How well do first-principles methods describe alacranite (As8S9) (P2/c)?

### Volume
| source | value | notes |
|---|---|---|
| r2SCAN+rVV10 | 25.17 Å³/atom | calculated |
| expt. | 24.85 Å³/atom | diffraction |
| expt. | 25.21 Å³/atom | diffraction |

### Density
| source | value | notes |
|---|---|---|
| r2SCAN+rVV10 | 3.45 g/cm³ | calculated |
| expt. | 3.43 g/cm³ | alacranite, directly measured |